How well do first-principles methods describe C7H16F3NO3S (P-1)?

Volume. Calculations give 9.444 Å³/atom with PET-OMAD-S+D3(BJ) (machine-learned potential), 9.369 Å³/atom with rVV10, 9.23 Å³/atom with r2SCAN+rVV10 and 9.393 Å³/atom with HSE06+D3. Measurements give 10.01 Å³/atom (173 K, diffraction).